How well do first-principles methods describe K3Ta2S11 (C2/c)?

### Volume
| source | value | notes |
|---|---|---|
| r2SCAN+rVV10 | 25.82 Å³/atom | calculated |
| measured | 25.98 Å³/atom | diffraction |